DFT results

1. CaCuTeF (P4/nmm), biaxial ε_∥ = -1.5%, (001) plane: DFT-HSE06 lowest optical phonon at the zone centre (negative if imaginary) 60.19 cm⁻¹
2. CdZn3Se2Te2 (Cm), +1.2% biaxial strain in the (001) plane: DFT-HSE06 (remark: without LO-TO splitting) highest zone-center phonon 199 cm-1
3. YAlF6 (Fm-3m): DFT (LDA) calculated band gap 7.28 eV
4. BaTlSb (Cmc21): DFT-PBEsol (remark: doubtful) mean electronic relative permittivity 14.62, long-wavelength refractive index (mean over directions) 3.824
5. Mg3ZrTi2Pd6 (Immm): DFT-r2SCAN density of states within about 0.4 eV of the Fermi level 0.723 states/eV per atom
6. AgGaTe2 (P3m1), same cell size and shape as InGaTe2: r²SCAN+rVV10 (remark: without LO-TO splitting) highest zone-center phonon 224 cm-1
7. Sn3Si5GeC3 (Cm): HISS+SOC volume 17.8 Å³/atom
8. Zr4InGeN2 (P-6m2): r²SCAN+D3(BJ)-ATM density of states within about 0.2 eV of the Fermi level 0.414 states/eV per atom
9. MoZr2Se3Te3 (Cm): PBEsol+SOC (remark: not the ground state) magnetic moment 0.16 μB/atom
10. Ru2Al3 (I4/mmm): HISS density of states within about 0.2 eV of the Fermi level 0.181 states/eV per atom
11. Sr2AuGe (Amm2): DFT-r2SCAN volume 29.7 Å³/atom
12. LuPtSi (Pnma): PET-OMAD-S (machine-learned potential) bulk modulus 140 GPa
13. Co2Si2Ge (P-3m1), same cell size and shape as Co2Ga2Ge: DFT-r2SCAN mean distance to the nearest neighbour 2.333 Å, mean distance from the Si site to its 11 nearest neighbours 2.632 Å
14. Pb2SnBr6 (R-3m): DFT (LDA) hole mass (harmonic mean over directions) 2.034 m_e, shear modulus (Hill average) 7.94 GPa, Young's modulus (Hill average) 20.85 GPa, elastic constant C11 33.85 GPa, elastic constant C12 13.97 GPa
15. ZnGeO3 (Amm2), +3% uniaxial strain along [010], other dimensions held: rigid-ion Morse (force field) energy relative to the unstrained cell 9.094 meV/atom, uniaxial stress, positive in tension 6.803 GPa
16. Ni3In2Bi (P-6m2): DFT-HSE06 (remark: without LO-TO splitting) highest zone-center phonon 233 cm-1
17. Sc3RuGa2Al3 (P-62m): DFT-r2SCAN resistivity from phonons at 300 K (in the basal plane) 27.77 μΩ cm, resistivity from phonons at 300 K (along c) 21.97 μΩ cm, electron-phonon coupling constant λ 0.269, electrons' mean free path at 300 K 7.942 nm
18. SrPbSSe (P4/mmm): DFT-PBEsol formation energy -1.33 eV/atom
19. LiNbO3-type MgSiO3, external pressure of 4.5 GPa: DFT-r2SCAN volume 8.2 Å³/atom [measured: MgSiO3 (Pbca) at ambient pressure: volume 10.41 Å³/atom (diffraction)]
20. Bi2O2S (Pnnm): DFT-r2SCAN mean electronic relative permittivity 9.203, long-wavelength refractive index (mean over directions) 3.034
21. NaAsSe3 (C2/m): DFT-HSE06 density 3.939 g/cm³, mean distance to the nearest neighbour 2.445 Å, lattice constant a 11.86 Å, lattice constant b 8.148 Å, lattice constant c 6.863 Å, β of the conventional cell 121.7 °
22. Cs2KTlCl6 (Fm-3m): HSE06+BSE binding energy of the lowest direct exciton 1.642 eV, energy of the lowest bright exciton 2.582 eV
23. Ta8CoSi3 (P422): OFR2 formation energy -0.50 eV/atom
24. Pb3S2Se (Cmcm): SevenNet-l3i5 (machine-learned potential) (remark: doubtful: it relaxed to a cell whose proportions differ from the given one's by over 8%) formation energy -0.48 eV/atom
25. BaLaPd2 (P4/mmm): DFT-r2SCAN lattice constant a 3.770 Å, lattice constant c 7.591 Å, density 7.525 g/cm³, mean distance to the nearest neighbour 3.179 Å
26. BaRh2GeAs (I4mm): vdW-DF2 lowest optical phonon at the zone centre (negative if imaginary) 67.39 cm⁻¹
27. LiAgCl2 (I-42d): SevenNet-l3i5+D3(BJ) (machine-learned potential) volume 22.4 Å³/atom
28. CaO2 (Cmcm), biaxial ε_∥ = +1.5%, (001) plane: DFT-HSE06 lattice constant a 4.676 Å, lattice constant b 8.253 Å, lattice constant c 4.554 Å, density 2.724 g/cm³, mean distance to the nearest neighbour 1.792 Å, shortest distance from Ca to its first shell of neighbours 2.401 Å [measured: unstrained CaO2 (I4/mmm): density 3.23 g/cm³]
29. VMnIrNi (Pmmm), +2% strain applied along the [100] axis: DFT-PBEsol (remark: doubtful) volume 12.1 Å³/atom
30. In2Ga2AsP3 (P3m1): DFT-PBEsol (remark: without LO-TO splitting) highest zone-center phonon 357 cm-1
31. CdRhPdZn (F-43m): DFT-r2SCAN density of states within about 0.2 eV of the Fermi level 0.212 states/eV per atom, mean Fermi velocity 8.382 10⁵ m/s
32. Ag4Al (Immm), external pressure of 15 GPa: DFT-HSE06 calculated band gap 0.00 eV